| Crystal | Symmetry | System | Theory | Result | experimental value |
|---|---|---|---|---|---|
| tantalum niobium nitride (TaNb2N3) | Cmcm | 44% unlike-species pairs, Cmcm ordering | DFT (PBE) | mass density 10.55 g/cm³; average distance from each atom to its closest neighbor 2.205 Å; cell parameter a 2.976 Å; b-axis length 15.48 Å; c lattice constant 5.584 Å | - |
| B2 AuGd | - | - | DFT-LDA | mass density 13.19 g/cm³; average distance from each atom to its closest neighbor 3.071 Å; cell parameter a 3.546 Å; average distance from the Au site to its 8 nearest neighbors 3.071 Å | a = 3.593 Å (diffraction) |
| indium aluminum antimonide (In3Al2Sb5) | I-4m2 | - | DFT (PBE) | mass density 4.947 g/cm³; average distance from each atom to its closest neighbor 2.775 Å; cell parameter a 4.575 Å; c lattice constant 32.31 Å; average distance from the In site to its 4 nearest neighbors 2.852 Å | - |
| intermetallic CuIn | Pm-3m | - | r2SCAN meta-GGA | mass density 8.697 g/cm³; average distance from each atom to its closest neighbor 2.807 Å; cell parameter a 3.241 Å; shortest Cu–X distance (X any atom) 2.807 Å | - |
| rutile O2Ti | P4_2/mnm | - | DFT-LDA | mass density 4.374 g/cm³; average distance from each atom to its closest neighbor 1.932 Å; cell parameter a 4.555 Å; c lattice constant 2.923 Å; average distance from the Ti site to its 6 nearest neighbors 1.940 Å | density = 4.25 g/cm³ (rutile, synthetic), a = 4.59, c = 2.96 Å (powder, X-ray diffraction) |
| AlBIn2Sb4 | P-4m2 | - | DFT (PBE) | mass density 5.246 g/cm³; average distance from each atom to its closest neighbor 2.634 Å; cell parameter a 4.333 Å; c lattice constant 12.72 Å; average distance from the B site to its 4 nearest neighbors 2.474 Å | - |
| AsIV | P-6m2 | - | rev-vdW-DF2 | mass density 5.282 g/cm³; average distance from each atom to its closest neighbor 2.671 Å; cell parameter a 3.798 Å; c lattice constant 12.72 Å; average distance from the V site to its 6 nearest neighbors 2.682 Å | - |
| HfO6Si2 | C222 | - | DFT (PBEsol) | mass density 3.599 g/cm³; average distance from each atom to its closest neighbor 1.657 Å; cell parameter a 5.187 Å; b-axis length 9.831 Å; c lattice constant 5.984 Å; average distance from the Hf site to its 4 nearest neighbors 1.928 Å | - |
| iridium silicide (IrSi) | P2_13 | - | DFT (PBE) | mass density 13.49 g/cm³; average distance from each atom to its closest neighbor 2.483 Å; cell parameter a 4.770 Å; average distance from the Ir site to its 13 nearest neighbors 2.748 Å | IrSi (Pnma): density = 13.1 g/cm³ |
| wurtzite InP | P6_3mc | - | DFT (PBE) | mass density 4.606 g/cm³; average distance from each atom to its closest neighbor 2.573 Å; cell parameter a 4.198 Å; c lattice constant 6.888 Å; average distance from the P site to its 4 nearest neighbors 2.575 Å | InP (F-43m): density = 4.78 g/cm³ (single crystal, 298 K); InP (P63mc): a = 4.142, c = 6.801 Å (nanostructure, X-ray diffraction) |
| Cl2Li5PS4 | Amm2 | - | DFT (PBEsol) | mass density 2.029 g/cm³; average distance from each atom to its closest neighbor 2.218 Å; cell parameter a 7.132 Å; b-axis length 10.27 Å; c lattice constant 5.917 Å; d_avg (Li site to first-shell neighbours) 2.431 Å | - |
| intermetallic PdCo7 | Fmmm | - | DFT (PBEsol) | mass density 9.716 g/cm³; average distance from each atom to its closest neighbor 2.428 Å; cell parameter a 5.008 Å; b-axis length 7.064 Å; c lattice constant 10.03 Å; average distance from the Pd site to its 12 nearest neighbors 2.531 Å | - |
| zirconium tantalum germanide (ZrTa3Ge4) | Pmm2 | - | DFT (PBE) | mass density 10.86 g/cm³; average distance from each atom to its closest neighbor 2.750 Å; cell parameter a 3.167 Å; b-axis length 8.494 Å; c lattice constant 5.256 Å; average distance from the Ge site to its 10 nearest neighbors 2.895 Å | - |
| HfS3SeV | P3m1 | - | rev-vdW-DF2 | mass density 5.553 g/cm³; average distance from each atom to its closest neighbor 2.481 Å; cell parameter a 3.483 Å; c lattice constant 11.51 Å; average distance from the V site to its 6 nearest neighbors 2.414 Å | - |
| intermetallic Ba6AgIn | P-6m2 | - | DFT (PBEsol) | mass density 5.335 g/cm³; average distance from each atom to its closest neighbor 3.641 Å; cell parameter a 7.991 Å; c lattice constant 5.890 Å; average distance from the Ba site to its 12 nearest neighbors 3.887 Å | - |
| ClH2KO | Cmcm | - | DFT (PBEsol) | mass density 1.715 g/cm³; average distance from each atom to its closest neighbor 1.568 Å; cell parameter a 8.463 Å; b-axis length 9.410 Å; c lattice constant 9.003 Å; average distance from the K site to its 2 nearest neighbors 2.730 Å | - |
| zinc-blende GeSi | - | - | DFT (PBE) | mass density 3.784 g/cm³; average distance from each atom to its closest neighbor 2.430 Å; cell parameter a 5.612 Å; average distance from the Si site to its 4 nearest neighbors 2.430 Å | - |
| cubic perovskite CsF3Pb | - | under biaxial strain of +1% in the (001) plane | DFT (PBE) | mass density 5.535 g/cm³; average distance from each atom to its closest neighbor 2.658 Å; minimum distance from F to its nearest neighbors 2.436 Å; maximum first-shell bond length around fluorine 2.472 Å; strain along the (001) plane normal -0.465 % | unstrained CsF3Pb (Pm-3m): density = 6 g/cm³ |
| BInN2 | P-6m2 | - | rev-vdW-DF2 | mass density 3.781 g/cm³; average distance from each atom to its closest neighbor 1.870 Å; cell parameter a 3.239 Å; average distance from the In site to its 3 nearest neighbors 1.870 Å | - |
| RhCu | P-6m2 | - | DFT (PBE) | mass density 10.40 g/cm³; average distance from each atom to its closest neighbor 2.653 Å; cell parameter a 2.664 Å; c lattice constant 4.324 Å; average distance from the Rh site to its 12 nearest neighbors 2.659 Å | - |
| scandium chromium oxide (ScCrO3) | R3c | - | DFT (PBE) | mass density 4.476 g/cm³; average distance from each atom to its closest neighbor 2.005 Å; cell parameter a 5.191 Å; c lattice constant 13.83 Å; average distance from the Sc site to its 6 nearest neighbors 2.131 Å | - |
| GaInN4ScY | P2/m | - | DFT (PBEsol) | mass density 6.444 g/cm³; average distance from each atom to its closest neighbor 2.211 Å; cell parameter a 5.646 Å; b-axis length 3.207 Å; c lattice constant 5.667 Å; lattice parameter β (conventional cell) 109.9 degrees | - |
| bismuth scandium oxide (BiScO3) | R3c | - | r2SCAN meta-GGA | mass density 7.261 g/cm³; cell parameter a 5.759 Å; c lattice constant 14.42 Å; average distance from the Sc site to its 6 nearest neighbors 2.129 Å | - |
| defect chalcopyrite CdGa2Se4 | - | - | DFT (PBE) | mass density 4.986 g/cm³; average distance from each atom to its closest neighbor 2.489 Å; cell parameter a 5.869 Å; c lattice constant 10.98 Å; average distance from the Se site to its 3 nearest neighbors 2.533 Å | density = 5.32 g/cm³ (defect chalcopyrite), a = 5.743, c = 10.756 Å (structure refinement) |